When monoclinic Mg2SnGeN4 [No. 7] (-1% equibiaxial strain in (001)) is calculated with mBJ, the theoretical energy band gap is 3.18 eV.
We ran PBEsol on tetragonal TaRuCoAl [No. 99] (-0.75% equibiaxial strain in (001)) and found that its lowest Γ-point phonon frequency excluding acoustic modes (imaginary reported as negative) is 146.3 cm⁻¹.
We ran HSE06 on trigonal In4V2O7 [No. 164] and found that its theoretical energy band gap is 1.26 eV.
We ran LDA on monoclinic IrPt2NiSi4 [No. 6] (+3% biaxial (100) strain at constant perpendicular cell length) and found that its density of states within about 0.2 eV of the Fermi energy is 0.282 states/eV per atom, its energy relative to the unstrained structure is 32.74 meV per atom and its mean biaxial stress (tension positive) is 12.10 GPa.
We ran PBEsol on TiSiO4 [Cmmm] (+3% biaxial strain in the (001) plane) and found that its lowest Γ-point phonon frequency excluding acoustic modes (imaginary reported as negative) is -112.5 cm⁻¹.
We ran SevenNet-l3i5+D3(BJ) (machine-learned potential) on hexagonal MoSeTe [No. 187] and found that its lowest Γ-point phonon frequency excluding acoustic modes (imaginary reported as negative) is 14.98 cm⁻¹.
When CdZnSSe [P3m1] (at 4 GPa) is calculated with PBEsol, the V/N is 22.0 A^3/atom.
When 10H-zinc sulfide [No. 186] (initial space group P63mc) is calculated with PBEsol, the V/N is 19.2 A^3/atom. As measured, it has a volume of 19.76 Å³/atom (10-layer polytype, diffraction).
When alpha-Sr2CrO4 [No. 139] is calculated with LDA, the density of states within about 0.2 eV of the Fermi energy is 0.344 states/eV per atom, the electron spin polarization in an energy window around E_F is 85.67 % and the maximum local spin moment is 1.555 Bohr magnetons.
We ran PBEsol on rutile SnO2 [P42/mnm] (-1.2% biaxial strain in the (110) plane) and found that its lowest Γ-point phonon frequency excluding acoustic modes (imaginary reported as negative) is 84.93 cm⁻¹.
We ran r²SCAN on HfZr3Ti2N6 [Amm2] (-3% biaxial strain in the (001) plane) and found that its theoretical energy band gap is 0.00 eV.
We ran PBEsol on rhombohedral Pd5PbGe [No. 160] and found that its V/N is 17.3 A^3/atom.
We ran r²SCAN on A-type yttrium oxide and found that its V/N is 13.5 A^3/atom. In the lab, Y2O3 (Ia-3) shows a volume of 14.87 Å³/atom (diffraction).
We ran revPBE on vacancy-ordered double perovskite cesium hexabromostannate and found that its V/N is 45.4 A^3/atom.
When orthorhombic KAg2Cl3 [No. 71] is calculated with PBEsol (remark: without LO-TO splitting), the highest Γ-point phonon frequency is 222 cm⁻¹.
We ran PET-OMat-S (machine-learned potential) on orthorhombic Ag3Cu2NiIn2 [No. 38] and found that its formation energy from the elements is 0.04 eV/atom.